Calculated properties

LDA+U predicts that In2MnZnF6 [Fm-3m] has an electron band mass of 0.43 m₀.
HSE06 predicts that Mg1 Zn1 Zr2 [#123] (remark: doubtful) has an average Fermi velocity of 3.952 10⁵ m/s.
PBEsol gives As4 Ca1 K2 Rb2 Sr3 [#42] a cell volume per atom of 36.8 A^3/atom.
WC predicts that cubic BAs [F-43m] (+2% biaxial strain in the (110) plane, other dimensions held) has a calculated VBM–CBM gap of 1.00 eV. As measured, unstrained BAs (cubic (zinc blende), F-43m) has a band gap of 1.82 eV (single crystal, 300 K, UV-visible absorption).
PET-OMAD-S (machine-learned potential) predicts that Pd1 Ti5 [#123] (remark: doubtful: it relaxed to a cell whose proportions differ from the given one's by over 8%) has a compression modulus of 113 GPa.
r2SCAN predicts that Hf1 Mg2 Y3 [#123] (remark: without LO-TO splitting) has a highest phonon wavenumber at q = 0 (without LO–TO splitting) of 227 cm⁻¹.
HSE12 predicts that La2 Mn1 O4 [#139] (external pressure of 16 GPa) has a calculated VBM–CBM gap of 3.12 eV.
HSE06 gives Ge1 Nb2 Si7 W2 [#107] a calculated VBM–CBM gap of 0.00 eV.
r2SCAN gives CeSH [P63/mmc] a density of electronic states g(E) within roughly 0.2 eV on either side of the Fermi level of 0.875 states/eV per atom, an electron spin polarization in an energy window around EF of 99.85 % and a largest local magnetic moment (spin contribution) of 0.897 μ_B.
revTPSS predicts that SnTaNbSO5 [Cm] (remark: doubtful: it includes the strain energy of another functional's geometry) has an energy of mixing ΔE_mix (reference states: SnTaNbO6 and SnTaNbS6, both in space group Cm) of 20.99 meV atom⁻¹.
rev-vdW-DF2 gives La2 S3 Se2 Te1 Tl3 Y1 [#1] an E_f of -1.49 eV per atom.
r2SCAN gives CdCN2 [R-3m] (+1.5% uniaxial strain along [11-20], other dimensions held) a static dielectric constant κ of 11.6.